DFT results

DFT (PBE) run on Ta2MnB2 in P4/mbm, #127 finished: cell volume per atom = 11.3 Å³ per atom
G0W0 from r2SCAN, before the exciton run on K2CaAs2O7 in C2/c, #15 finished: theoretical G0W0 band gap without excitonic effects = 7.01 eV
DFT (r2SCAN) run on Ag3Sb in Cmcm, #63 finished: density = 9.26 g cm⁻³, decomposition energy ΔEd (compound minus competing phases) = 57 meV/atom, crystal binding energy relative to isolated atoms = 2.73 eV/atom, D(EF) = 0.36 per eV per atom; vs lab value: Ag3Sb (dyscrasite, Pmm2): density = 9.74 g/cm³
hybrid DFT (HSE06) run on YH2S2I in P21/m, #11 finished: theoretical band gap = 3.15 eV
DFT (r2SCAN) run on quadruple perovskite CaCu3V4O12 finished: cell volume per atom = 9.6 Å³ per atom; vs lab value: volume = 9.66 Å³/atom (diffraction)
hybrid DFT (HSE06) run on AsBrCl4 in Pmmn finished: theoretical Eg (direct) = 2.38 eV
r2SCAN+rVV10 run on NaAgHgCl5 in Cc, #9 finished: largest atomic magnetic moment = 0.22 Bohr magnetons, Js = 0.00 T, magnetic energy difference ΔE = E_other − EFM (lowest-energy other order) = -13 meV per magnetic atom
PBEsol+DMFT at 600 K, paramagnetic run on Ca2Mn3O8 in C2/m, double counting: following, kelvin: 600 finished: paramagnetic DFT+DMFT gap = 2.2 eV, largest persistent on-site moment along one axis in the paramagnetic DMFT solution = 3.0 Bohr magnetons, max. local √⟨m_z²⟩ (DMFT) = 3.16 Bohr magnetons
DFT (PBE) run on Fe3Sn in Pm-3m finished: ΔHf = 0.10 eV/atom
DFT (r2SCAN) run on monoclinic samaria (remark: 4f levels left out) finished: theoretical band gap = 4.28 eV; vs lab value: Sm2O3 (B-form, C2/m): optical gap = 5.04 eV (film, 298 K, UV absorption edge)
DFT (r2SCAN) run on CrSeS in C2/m finished: density = 4.59 g cm⁻³, decomposition energy ΔEd (compound minus competing phases) = 37 meV/atom, crystal binding energy relative to isolated atoms = 3.76 eV/atom
DFT (r2SCAN) run on monoclinic strontium zinc tungstate finished: incompressibility = 151 GPa
hybrid DFT (HSE06) run on KAu3S2 in P-3m1 finished: theoretical band gap = 2.76 eV
r2SCAN+rVV10 run on Co2NbGa in Fm-3m, #225 finished: ΔHf = -0.36 eV/atom
DFT (PBE) run on TlEuI3 in Cmcm finished: cell volume per atom = 44.1 Å³ per atom
DFT (PBE) run on Ti2ZnN in P63/mmc, #194 finished: cell volume per atom = 13.2 Å³ per atom
r2SCAN+U run on manganese(II) fluoride (MnF2) in P42/nmc, #137 finished: magnetic moment = 0.00 μB/atom
DFT (r2SCAN) run on Fe3AlC in R-3m, #166 finished: largest atomic magnetic moment = 2.13 Bohr magnetons, Js = 0.00 T, magnitude of the spin polarization at the Fermi level = 0.0 %, magnetic energy difference ΔE = E_other − EFM (lowest-energy other order) = -82 meV per magnetic atom
HSEsol run on zinc-blende calcium telluride finished: ΔHf = -1.55 eV/atom; vs lab value: CaTe (Fm-3m): formation enthalpy = -272.1 kJ/mol
hybrid DFT (HSE06) run on ZnMoTeO6 in P21212, #18 finished: theoretical Eg (direct) = 4.25 eV
r2SCAN+U run on Cr2VWO8 in C2/m, #12 finished: largest atomic magnetic moment = 2.39 Bohr magnetons, Js = 0.66 T, magnetic energy difference ΔE = E_other − EFM (lowest-energy other order) = 6 meV per magnetic atom
DFT (r2SCAN) run on MnTcO4 in P2/c finished: density = 6.05 g cm⁻³, decomposition energy ΔEd (compound minus competing phases) = 5 meV/atom, crystal binding energy relative to isolated atoms = 5.31 eV/atom
DFT (r2SCAN) run on FeNi3Al2Si2 in P21, #4 finished: cell volume per atom = 11.5 Å³ per atom
DFT (r2SCAN) run on Mo2FeB2 in P4/mbm finished: modulus of rigidity = 186 GPa, Young's modulus of elasticity = 460 GPa